Simulation summary

compound & symmetry & functional & result & lab value \\
\hline
hexagonal beryllium monoxide & P6$_3$/m & PBEsol & cell volume per atom 8 Å³ per atom & BeO (P63mc): volume 6.90 Å³/atom (diffraction) \\
rhombohedral scandium sesquiselenide & R-3m & rev-vdW-DF2 & compression modulus 35 GPa & - \\